r2SCAN gives ordered Hf₁.₅Zr₀.₅N [Imma, #74] (remark: doubtful: it includes the strain energy of another functional's geometry) a formation energy of -1.36 eV/atom.
PBE+U predicts that SnGeSi₂O₈ [Immm, #71] has a volume of 9.8 Å³/atom.
Measurements on CrSe2 (1H (trigonal prismatic) monolayer, P63/mmc) find a band gap of 0.75 eV (monolayer, film, nanostructure, scanning tunneling spectroscopy). optB88-vdW gives CrSe2 [P-3m1] a calculated band gap of 0.00 eV.
PET-OMat-S (machine-learned potential) predicts that In₅NP₃As [Imm2, #44] has an elastic Debye temperature of 286.7 K.
r2SCAN gives Na₄FeO₃ (sodium iron oxide) [Cc, #9] (uniaxial strain ε = +2% along [001]) a mean electron effective mass of 0.48 m_e.
GLLB-SC predicts that Mg₃ZnCd₂S₃Se₃ [Cm, #8] (uniaxial strain ε = -3% along [010]) has a hole mass (harmonic mean over directions) of 0.512 m_e.
SCAN predicts that HfZr₂NbO₈ (hafnium zirconium niobium oxide) [Pmm2, #25] (uniaxial strain ε = -1.5% along [100]) (remark: doubtful) has a density of states within about 0.4 eV of the Fermi level of 0.257 states/eV per atom.
PET-OMat-S (machine-learned potential) gives Co₄B₃ (cobalt boride) [C2/c, #15] a volume of 8.3 Å³/atom.
vdW-DF-cx gives HfTe2 [P-3m1] an elastic constant C13 of 18.09 GPa, an elastic constant C33 of 48.72 GPa, an elastic constant C44 of 21.46 GPa and a Poisson's ratio (Hill average) of 0.220.
r2SCAN predicts that YScAl4N6 [Cm] (-1.5% biaxial strain in the (001) plane) has a volume of 10.1 Å³/atom.
PBEsol predicts that In3GaAl2P6 [P3m1] has a volume of 22.8 Å³/atom.
r2SCAN gives CuInGeSe4 [I-4] (+2% biaxial strain in the (001) plane) a lattice constant a of 5.920 Å, a lattice constant c of 10.44 Å, a density of 5.144 g/cm³, a mean distance to the nearest neighbour of 2.424 Å, a shortest distance from Se to its first shell of neighbours of 2.384 Å and a longest distance from Se to its first shell of neighbours of 2.625 Å.
PBEsol predicts that perovskite strontium chromite has a net magnetic moment of 0.00 μB/atom.
PBE+D3(BJ) predicts that Hf₂TiS₆ (hafnium titanium sulfide) [P-3m1, #164] (+0.8% biaxial strain parallel to (0001)) has an energy relative to the unstrained cell of 1.214 meV/atom and a mean in-plane stress, positive in tension of 1.329 GPa.
PBEsol gives CaMnBi2 [P4/nmm] (-2% biaxial strain in the (110) plane) a strain normal to the (110) plane of 0.950 %.
LDA predicts that TiFe₃O₆ (titanium iron oxide) [R3, #146] (+2% biaxial strain parallel to (0001)) has a volume of 9.6 Å³/atom.
r2SCAN gives Cr2MoN3 [P-62m] (P-62m order with 50% unlike pairs) a density of states within about 0.4 eV of the Fermi level of 0.657 states/eV per atom.
PBE gives ordered Ge₀.₁₂₅Si₀.₈₇₅C [R3m, #160] (+1.6% biaxial strain parallel to (0001)) a hole mass (harmonic mean over directions) of 0.642 m_e, an energy relative to the unstrained cell of 9.247 meV/atom and a mean in-plane stress, positive in tension of 8.377 GPa.
PBE gives wurtzite indium monoantimonide (uniaxial strain ε = +2.4% along [1-100]) a lowest optical phonon at the zone centre (negative if imaginary) of 30.95 cm⁻¹.
PET-OMat-S (machine-learned potential) predicts that Ti₄Co₇Ge₃Si₃ [R3m, #160] (-3% biaxial strain parallel to (0001)) has an energy relative to the unstrained cell of 29.22 meV/atom and a mean in-plane stress, positive in tension of -12.93 GPa.
PET-OMAD-S (machine-learned potential) gives ordered CsBr₀.₅I₀.₅ [P4/mmm, #123] a lowest optical phonon at the zone centre (negative if imaginary) of 20.90 cm⁻¹.
r²SCAN+D3(BJ) predicts that Zr₂TiSSe₅ [Cm, #8] (+2% axial strain along [010] at fixed cross-section) has a calculated band gap of 0.37 eV.
MACE-MPA-0 (machine-learned potential) predicts that CoPd2NiGe4 [Pm] has a lowest optical phonon at the zone centre (negative if imaginary) of 89.70 cm⁻¹.
PBE predicts that ordered In₀.₅Al₀.₅Sb [P3m1, #156] ((0001) biaxial strain, ε_∥ = +2.4%, ε_⊥ = 0) has a mean distance to the nearest neighbour of 2.780 Å, a shortest distance from Al to its first shell of neighbours of 2.725 Å and a longest distance from Al to its first shell of neighbours of 2.802 Å.